- monoclinic V₂CaO₆ (C2/m): r²SCAN formation energy per atom -2.8 eV/atom [measured: formation enthalpy = -2329 kJ/mol (298 K, Kubaschewski's thermochemical tables)]